HSE06@PBE gives a 2D sheet of WSeTe [P-3m1] (thickness of 3 layers) a calculated bandgap energy of 0.87 eV. B3LYP gives germanium(IV) nitride [I-43d] a calculated bandgap energy of 3.70 eV. HSE03 predicts that K5Ca2P3 [I4/mmm] has a calculated bandgap energy of 0.91 eV. DFT (PBE) gives a (11-20)-oriented GaAlNAs surface [P3m1] (7.0 Å thick layer) a calculated bandgap energy of 0.95 eV. PBE+D3(BJ) predicts that the (110) surface plane of orthorhombic tridymite (silicon dioxide) [C2221] (13.2 Å thick layer) has a calculated bandgap energy of 1.70 eV. Measurements on bulk SiO2 (quartz, P3121) find a band gap of 9.0 eV (approximate). vdW-DF gives the (11-20) surface of GaAlN2 [P3m1] (7.9 Å film) a calculated bandgap energy of 2.28 eV. HSE06 hybrid DFT gives ordered Al0.75Ga0.25As [P-43m] a calculated bandgap energy of 1.92 eV. Experimentally, Al0.75Ga0.25As (alloy, F-43m) has a band gap of 2.0 eV (300 K, indirect, Schottky barrier photoresponse). HSE06@PBE gives ordered In0.6Al0.4As0.8Sb0.1P0.1 [P1] a calculated bandgap energy of 1.14 eV. HSE06@PBE predicts that Al2B3N5 [C2] has a calculated bandgap energy of 4.64 eV. PBE+D3(BJ) predicts that ZrTiTe4 [P2/m] has a calculated bandgap energy of 0.00 eV. DFT (PBEsol) gives the (11-20) surface of PbCdTe2 [R-3m] (6.6 Å film) (remark: doubtful: the gap is so narrow that the bands may be crossed or inverted) a calculated bandgap energy of 0.06 eV. BLYP gives the (010) surface of Na2MnCl4 [Pbam] (17.6 Å film) a calculated bandgap energy of 1.76 eV. WC predicts that TiTaC2 [R-3m] has a calculated bandgap energy of 0.00 eV. DFT-LDA gives a film with its surfaces parallel to the (11-20) planes of MgAl2 (slab thickness ca. 7 Å, Miller indices {110} in the underlying cubic lattice, Sn substitution at the outermost Al positions) a calculated bandgap energy of 0.00 eV. PBEsol+D3 predicts that a (010)-oriented CaMgC4 surface [Cm] (3.7 Å thick layer) has a calculated bandgap energy of 3.15 eV. DFT (PBEsol) predicts that a (110)-oriented gamma-titanium aluminide surface [P4/mmm] (8.0 Å thick layer) has a calculated bandgap energy of 0.00 eV. Experiment gives bulk TiAl (phase not stated) a band gap of 0 eV (metallic, no gap). HSE06@PBE predicts that a (100)-oriented Ag3Cl2Br surface [Immm] (8.0 Å thick layer) has a calculated bandgap energy of 2.56 eV. GW (G₀W₀@PBE) predicts that ScGaAl2O6 [R3] has a calculated bandgap energy of 6.97 eV. rev-vdW-DF2 predicts that a (001)-oriented rock-salt scandium mononitride surface [Fm-3m] (18.1 Å thick layer) has a calculated bandgap energy of 0.00 eV. Measurements on bulk ScN (rock salt, Fm-3m) find a band gap of 1.2 eV (ARPES). DFT (PBEsol) gives the (100) surface of ThRu2Ge2 [I4/mmm] (8.5 Å film) a calculated bandgap energy of 0.00 eV. WC predicts that a 2D sheet of Al6Te3Se2S has a calculated bandgap energy of 1.33 eV. optB88-vdW gives a (010)-oriented ordered Ta0.5Nb0.5 surface [Cmmm] (9.3 Å thick layer) a calculated bandgap energy of 0.00 eV. DFT (PBEsol) predicts that the (110) surface of zinc-blende ZnSe [F-43m] (12.0 Å film) has a calculated bandgap energy of 1.71 eV. Measurements on bulk ZnSe (F-43m) find a band gap of 2.7 eV (bulk). HSE06@PBE gives a (010)-oriented BGaAlP3 surface [Imm2] (7.2 Å thick layer) a calculated bandgap energy of 0.97 eV.